Calculated properties

r²SCAN+SOC gives Ta3V3N4 (P4mm, tetragonal) an average DOS within approximately ±0.2 eV of the Fermi level of 0.407 states/eV per atom. HSE06 hybrid DFT gives NaSrAlH6 (F-43m, cubic) (applied [001]–[110] shear of +3%) a computed energy gap of 3.62 eV. DFT (PBEsol) predicts that CdHg2STe2 (C222) (remark: without LO-TO splitting) has a top zone-centre optical mode of 213 1/cm. DFT (PBEsol) gives Cu3S2Se (R3m, rhombohedral) a bulk modulus K of 90 GPa. r2SCAN meta-GGA predicts that ordered In0.75Al0.25Sb (Amm2, orthorhombic) has an average volume per atom of 33.7 A^3/atom. r²SCAN+SOC predicts that Lu4SnC2Sb (P-6m2, hexagonal) has an average volume per atom of 20.3 A^3/atom. Stillinger-Weber (force field) predicts that Cd2STe (Pmn21) (at 1.5 GPa) (remark: without LO-TO splitting) has a top zone-centre optical mode of 367 1/cm. HISS+SOC predicts that LiAgZnSiSe3Te (P1, triclinic) has a computed lowest direct band-gap energy E_dir of 2.217 eV and a harmonic mean of the directional hole effective masses of 0.653 m₀. HSE12+SOC predicts that Sr2Au2Zn3Si3 (C2, monoclinic) has an average volume per atom of 20.1 A^3/atom. vdW-DF2 predicts that CuAlO2 (I-42d) has an E_f of -2.31 eV/atom. HSE06 hybrid DFT gives FrKI2 (R-3m, rhombohedral) (biaxially strained by -3% in the (0001) plane) a computed energy gap of 4.55 eV. DFT-LDA gives BeO (F-43m) a computed lowest direct band-gap energy E_dir of 7.681 eV. When BeO (P63mc) is measured, the band gap is 10.6 eV. r²SCAN+D3(BJ) gives 2H-WSe2 (P63/mmc, hexagonal) (uniaxial strain ε = -2% along [0001]) a unit-cell parameter a of 3.303 Å, a c lattice constant of 12.81 Å, a crystal density of 9.377 g/cm³, an average nearest-neighbor distance of 2.529 Å, a minimum first-shell distance around W of 2.529 Å and a distance from W to its farthest first-shell neighbor of 2.529 Å. When unstrained WSe2 (2H hexagonal, P63/mmc) is measured, a = 3.282, c = 12.96 Å (quoted from earlier work). When unstrained WSe2 (P63/mmc) is measured, the density is 9.32 g/cm³. HSE06+BSE gives GaAl2BN4 (I-42m) (-3% biaxial strain in the (001) plane) a 589 nm refractive index with excitonic contributions included of 2.275. r2SCAN meta-GGA gives Y4OS3 (Cmmm, orthorhombic) (remark: doubtful: the average over energy may be far from the value at the Fermi level itself, and can even change the other way) an average DOS within approximately ±0.2 eV of the Fermi level of 0.350 states/eV per atom. PET-OMAD-S (machine-learned potential) predicts that Ta3W (P4/mmm, tetragonal) (remark: without LO-TO splitting) has a top zone-centre optical mode of 190 1/cm.